DFT results

Q: What does DFT-r2SCAN give for barium hexaboride (BaB6) in Pm-3m, cubic?
A: The ρ_calc is 4.32 g/cm3, the E_compound − E_competing phases is -503 meV atom⁻¹, the E_coh is 6.10 eV per atom and the DOS at the Fermi level is 0.01 per eV per atom.
Measurements on it find a density of 4.36 g/cm³ (cubic, 289 K).

Q: What does DFT-PBE give for orthorhombic calcium stannate?
A: The bulk modulus K is 143 GPa.
Experimentally, CaSnO3 (Pnma) has a bulk modulus of 163 GPa (GdFeO3-type perovskite, isothermal, from high-pressure compression).

Q: What does DFT-HSE06 give for PdCs2H2 in I4/mmm, tetragonal?
A: The calculated electronic band gap is 2.02 eV.

Task: estimate the r2SCAN+U result for FeSr2SbO6 in C2/m, monoclinic.
Answer: max. atomic moment 4.01 Bohr magnetons, magnetization 0.00 T and energy of the lowest non-ferromagnetic order relative to the ferromagnetic state -43 meV per magnetic atom

Q: What does DFT-r2SCAN give for FeBeB in Cmcm?
A: The bulk modulus K is 187 GPa.

Q: What does HSE06+D3 give for Hg3AsO4I in P21/m, monoclinic?
A: The average volume per atom is 21.5 Å³/atom.

Q: What does r2SCAN+rVV10 give for GeAs4Te4 in P-3m1, trigonal?
A: The formation enthalpy is 0.04 eV per atom.

Task: estimate the DFT-HSE06 result for TiHfPb2O6 in P4mm, tetragonal.
Answer: formation enthalpy -2.47 eV per atom

Task: estimate the DFT-HSE06 result for wurtzite beryllium telluride.
Answer: calculated direct band gap 3.55 eV and ρ_calc 5.08 g/cm3
Experimentally, BeTe (F-43m) has a smallest direct gap of 4.2 eV. Experimentally, BeTe (zincblende, F-43m) has a density of 5.09 g/cm³ (calculated (X-ray) density).

Task: estimate the r2SCAN+rVV10 result for BiBaF6 in R-3, rhombohedral.
Answer: formation enthalpy -3.01 eV per atom

Task: estimate the DFT-r2SCAN result for LaTl2CsO5 in P4/mmm, tetragonal.
Answer: magnetic moment per atom 0.00 μB/atom

Task: estimate the r2SCAN+rVV10 result for CoRbOBr2 in Pbcm, orthorhombic.
Answer: max. atomic moment 2.44 Bohr magnetons, magnetization 0.00 T and energy of the lowest non-ferromagnetic order relative to the ferromagnetic state -383 meV per magnetic atom

Q: What does DFT-PBE give for calcium plumbate (Ca2PbO4) in Pbam, orthorhombic?
A: The average volume per atom is 14.3 Å³/atom.
In experiments on Ca2PbO4 (Pbam), the volume is 13.73 Å³/atom (diffraction).

Q: What does DFT-HSE06 give for Bi2PbF8 in C2/m, monoclinic?
A: The calculated electronic band gap is 5.78 eV.

Q: What does r2SCAN+D4 give for ullmannite-type IrBiTe?
A: The magnetic moment per atom is 0.00 μB/atom.

Q: What does r2SCAN+U give for CoLiGeF8 in P-1, triclinic?
A: The magnetic moment per atom is 0.00 μB/atom.